Task: estimate the EAM (force field) result for Pd5Ni in P4/mmm.
Answer: bulk modulus 181 GPa

Task: estimate the DSH result for the zirconium niobium oxide ZrNb3O6 in R-3.
Answer: calculated band gap 2.32 eV

Q: What does MS2 give for Li3Ga intermetallic in Fm-3m ((110) biaxial strain, ε = -1.2%)?
A: The density of states within about 0.2 eV of the Fermi level is 0.385 states/eV per atom, the mean Fermi velocity is 8.267 10⁵ m/s, the energy relative to the unstrained cell is 1.282 meV/atom and the mean in-plane stress, positive in tension is -1.063 GPa.

Task: estimate the PET-OMat-S (machine-learned potential) result for Ga4PNSb2 in Amm2 (remark: without LO-TO splitting).
Answer: top optical phonon 446 cm-1

Q: What does HSE12s give for the scandium titanium nitride ScTiN in P-6m2?
A: The elastic constant C33 is 295.9 GPa, the elastic constant C44 is 62.62 GPa, the Poisson's ratio (Hill average) is 0.224, the longitudinal speed of sound in a polycrystal is 7.974 km/s, the transverse speed of sound in a polycrystal is 4.758 km/s and the elastic Debye temperature is 655.0 K.

Task: estimate the MACE-MPA-0 (machine-learned potential) result for Pd in R-3m.
Answer: volume 15.6 Å³/atom
As measured, Pd (Fm-3m) has a volume of 14.75 Å³/atom (diffraction).

Q: What does DFT-PBEsol give for Rh3NiGa2 in P-3m1 (+0.75% shear strain between [0001] and [11-20]) (remark: doubtful: two programs disagree under PBEsol)?
A: The spin polarisation near the Fermi level is -21.72 %.

Q: What does DFT (LDA) give for RhCu2Al4 in Cmmm?
A: The volume is 13.9 Å³/atom.

Task: estimate the DFT-r2SCAN result for CdPbSn2Te4 in P2/m.
Answer: volume 31.9 Å³/atom

Q: What does DFT-PBEsol give for the rubidium tantalum oxide RbTaO3 in R-3?
A: The bulk modulus is 74 GPa.

Task: estimate the DFT-r2SCAN result for the lutetium niobium oxide LuNbO4 in P2/c.
Answer: density 7.798 g/cm³, lattice constant a 5.050 Å, lattice constant b 5.358 Å, lattice constant c 5.246 Å, β of the conventional cell 95.29 ° and mean distance from Nb to its 6 nearest neighbours 2.034 Å

Task: estimate the DFT-r2SCAN result for Ag3PO4 in P-3m1 (under uniaxial strain of +1% in the [11-20] direction, other dimensions fixed) (remark: without LO-TO splitting).
Answer: top optical phonon 998 cm-1

Task: estimate the DFT-r2SCAN result for the cesium rubidium calcium antimonide CsRbCa2Sb2 in P4mm (remark: without LO-TO splitting).
Answer: top optical phonon 196 cm-1

Q: What does DFT-HSE06 give for Cd5STe4 in I-4 (+1.12% [001]/[110] shear strain)?
A: The lowest optical phonon at the zone centre (negative if imaginary) is 43.60 cm⁻¹.

Q: What does DFT-r2SCAN give for RhPdCuAl intermetallic in F-43m ((111) biaxial strain, ε = +3%) (remark: without LO-TO splitting)?
A: The top optical phonon is 309 cm-1.

Task: estimate the rMS-RPBEl result for Cu6AuAl in P-6m2.
Answer: energy of formation -0.13 eV/atom

Task: estimate the DFT-PBEsol result for D022 Pd3V in I4/mmm ((001) biaxial strain, ε = +2%).
Answer: lowest optical phonon at the zone centre (negative if imaginary) 139.2 cm⁻¹

Task: estimate the DFT (LDA) result for RbP3 in I4/mcm.
Answer: energy of formation 0.15 eV/atom

Q: What does DFT-r2SCAN give for Ta5Zr intermetallic in Cmmm (using the Ta5Nb cell parameters)?
A: The density of states within about 0.2 eV of the Fermi level is 1.397 states/eV per atom.

Q: What does PET-MAD-S 1.6 (machine-learned potential) give for Hf2InS in R3m?
A: The elastic constant C44 is 74.44 GPa, the Poisson's ratio (Hill average) is 0.327, the longitudinal speed of sound in a polycrystal is 4.188 km/s, the transverse speed of sound in a polycrystal is 2.123 km/s and the elastic Debye temperature is 262.1 K.

Task: estimate the PET-MAD-S 1.6+D3(BJ) (machine-learned potential) result for YTeBr in Pmmn ((001) biaxial strain, ε = +2%).
Answer: energy relative to the unstrained cell 6.997 meV/atom and mean in-plane stress, positive in tension 1.566 GPa

Task: estimate the PET-MAD-S 1.6 (machine-learned potential) result for the zirconium niobium antimonide ZrNbSb in I4/mmm (biaxially strained by +2% in the (100) plane, cell otherwise fixed) (remark: without LO-TO splitting).
Answer: top optical phonon 205 cm-1

Task: estimate the DFT-r2SCAN result for the cadmium zinc sulfide Cd2Zn5S7 in R3m (remark: without LO-TO splitting).
Answer: top optical phonon 346 cm-1

Task: estimate the optB86b-vdW result for Sc2Se3 in R-3c.
Answer: energy of formation -1.71 eV/atom